SiBPO₆ (C2) by DFT (r2SCAN) -> volume 11.6 Å³/atom
Ir₇Nb₄Si₆ (Im-3m), NSP calculation by DFT-PBE -> volume 15.0 Å³/atom
BeMnO2 (I-42d) by DFT (r2SCAN) -> volume 9.3 Å³/atom
BaHfB₂O₆ (R-3c) by DFT-PBE -> volume 13.4 Å³/atom [observed: BaHfB2O6 (R3c): volume 13.00 Å³/atom (295 K, diffraction)]
GdCs₃S₆ (R32) by DFT-PBE -> volume 40.9 Å³/atom
SnK₂Se₃ (C2/m) by DFT (r2SCAN) -> volume 34.6 Å³/atom
VCr₃O₆ (R3) by r2SCAN+U -> volume 9.8 Å³/atom
PbCaBa (Pnma) by DFT (r2SCAN) -> volume 38.9 Å³/atom
FeNa₂O₄ (Fd-3m) by DFT (r2SCAN) -> volume 12.2 Å³/atom
MgNa₂Te₂ (Ibam) by r2SCAN+rVV10 -> volume 30.5 Å³/atom
CrMnGeO₆ (C2/m) by r2SCAN+U -> volume 9.4 Å³/atom
KSiO2(OH) (P21) by r2SCAN+rVV10 -> volume 13.2 Å³/atom [observed: KSiO2(OH) (Cmce): volume 13.10 Å³/atom (diffraction)]